Simulation summary

## 3R-MoSSe (R3m)
SCAN results
calculated band gap: 0.77 eV
experimental value: MoSSe (P3m1): optical gap 1.68 eV (film, 1 layer, photoluminescence)

## indium gallium aluminum oxide (InGaAl₂O₆) (R3, No. 146)
PBEsol results
volume: 9.8 Å³/atom